- intermetallic Ti2Cu3 in P4/nmm, No. 129: PBEsol volume 13.3 Å³/atom; vs experiment: volume = 13.67 Å³/atom (diffraction)
- Hg2MgSSe2 in Cmc21, No. 36: PBEsol (remark: without LO-TO splitting) highest zone-center phonon frequency 349 cm-1
- Y2O2Te in I4/mmm, No. 139: rSCAN volume 19.0 Å³/atom
- Mg2Ge2P3As in Pm, No. 6, P1 order with 58% unlike pairs: LDA calculated band gap 0.00 eV
- intermetallic TaIrCuIn in F-43m, No. 216: optPBE-vdW calculated smallest direct gap 0.988 eV
- Zn4Cd2S5Te in P3, No. 143, -1.5% biaxial strain in the (0001) plane: PBEsol volume 21.8 Å³/atom
- ZrPtSSe3 in Cm: HSE06+D3 onset of strong absorption (10 per μm) 1.872 eV, reflectance at 589 nm 38.74 %, refractive index at 589 nm 4.035, extinction coefficient at 589 nm 0.998, refractive index at 193 nm 2.046, extinction coefficient at 193 nm 1.889
- BaCa2ScO4F in I4/mcm: SevenNet-0 (machine-learned potential) volume 15.0 Å³/atom